DFT results

Q: What does r²SCAN give for NbMo₆S₈ in #1?
A: The formation energy per atom is -0.82 eV atom⁻¹.

Q: What does r²SCAN give for Ba₄Ce₄O₁₁(O₂) in #6?
A: The formation energy per atom is -3.25 eV atom⁻¹.

Q: What does r2SCAN+rVV10 give for the (100) surface of zinc-blende InAs in F-43m?
A: The specific surface energy is 0.87 J/m².
In the lab, InAs (F-43m) shows a surface energy of 0.43 J/m² (single crystal, (110) face, indentation).

Q: What does r²SCAN give for molybdenum monocarbide in #109?
A: The shear modulus μ is 258 GPa and the Young modulus is 627 GPa.

Q: What does r²SCAN give for the (0 0 1) surface plane of KBaSiTe₃ in #12?
A: The E_vac − E_VBM is 3.50 eV.

Q: What does r2SCAN+rVV10 give for RbIn₂Te₄ in #64?
A: The formation energy per atom is -0.62 eV atom⁻¹.

Q: What does r2SCAN+rVV10 give for SrCaBe₂O₄ in #7?
A: The magnetic moment per atom is 0.00 μB/atom.

Q: What does r²SCAN give for CsSc₄GeS₄ in #166?
A: The bulk modulus is 69 GPa.

Q: What does r2SCAN+rVV10 give for CaMgAsI in #166?
A: The bulk modulus is 27 GPa.

Task: estimate the HSE06 result for Mn₃Sc₂O₆ in #12.
Answer: magnetic moment per atom 0.45 μB/atom

Task: estimate the r²SCAN result for TiSiN₂ in #51.
Answer: formation energy per atom -1.09 eV atom⁻¹

Q: What does r²SCAN give for Ba₂SrMgSi₂O₈ in #164?
A: The mean atomic volume is 13.9 Å³/atom.

Task: estimate the r²SCAN result for calcium pyroarsenate in #5.
Answer: bulk modulus 88 GPa

Task: estimate the r2SCAN+rVV10 result for Ti₁₅S₂₈ in #147.
Answer: shear modulus μ 35 GPa and Young modulus 84 GPa

Task: estimate the r²SCAN result for an interstitial O atom (Oᵢ) in Ti₃W in #11.
Answer: interstitial oxygen binding energy 6.27 eV, excess volume of the cell with one added O atom over the pristine cell 3.8 Å³ and Δμ_tot of the cell upon incorporation of a single O atom 0.40 μB

Q: What does r²SCAN give for the (100) surface of PdBi3 in Im-3?
A: The specific surface energy is 0.48 J/m².

Task: estimate the r²SCAN result for Ba₁₂Zr₉Mo₂O₃₆ in #164.
Answer: mean atomic volume 14.9 Å³/atom

Q: What does r²SCAN give for CsNb₃O₆ in #193?
A: The mean atomic volume is 17.2 Å³/atom.

Task: estimate the r2SCAN+rVV10 result for Bi2CuO4 in P4/ncc (face: (1 0 0), rich: Bi).
Answer: surface energy of the most stable (100) termination in the Bi-rich limit 0.83 J/m²

Q: What does r²SCAN give for ScZr₃C₄ in #166?
A: The mean atomic volume is 13.0 Å³/atom.

Q: What does r²SCAN give for the (1 0 1) surface plane of Cs₈(N₃)₇(OH) in #25?
A: The specific surface energy is 0.13 J/m².

Task: estimate the r2SCAN+rVV10 result for the (0001) surface plane of 4Hb-tantalum diselenide in #194.
Answer: specific surface energy 0.21 J/m²

Q: What does r²SCAN give for Pd₁₁Au₂Hg₂InSb₂ in #65?
A: The bulk modulus is 142 GPa.

Task: estimate the r2SCAN+U result for CsFeTi₂O₆ in #71.
Answer: magnetic moment per atom 0.00 μB/atom

Task: estimate the r²SCAN result for the (112̄0) surface plane of TaMoN₂ in #156.
Answer: work function 4.58 eV

Task: estimate the HSE06 result for WSb2O6 in P21/c.
Answer: calculated band gap 2.83 eV
Experimentally, WSb2O6 (P-1) has a band gap of 2.38 eV (nanostructure, UV-vis absorption edge of a suspension).

Q: What does r²SCAN give for HgBeTe₂ in #115?
A: The magnetic moment per atom is 0.00 μB/atom.

Q: What does r²SCAN give for the (101̄0) surface plane of ZrCu₂Zn₃ in #191?
A: The specific surface energy is 1.67 J/m².

Task: estimate the r²SCAN result for calcium hexaboride in #221.
Answer: volumetric mass density 2.46 g/cm^3, formation energy with respect to competing phases -142 meV atom⁻¹ and Fermi-level density of states 0.02 per eV per atom
Measurements on it find a density of 2.43 g/cm³ (D2_1).

Task: estimate the r²SCAN result for CsLaRu4As4 in Cmmm.
Answer: formation energy per atom -0.58 eV atom⁻¹

Q: What does r2SCAN+U give for Ca₂Mo₃O₈ in #2?
A: The volumetric mass density is 4.72 g/cm^3 and the formation energy with respect to competing phases is 46 meV atom⁻¹.

Q: What does r2SCAN+rVV10 give for LiInHfZrS₆ in #15?
A: The formation energy per atom is -1.50 eV atom⁻¹.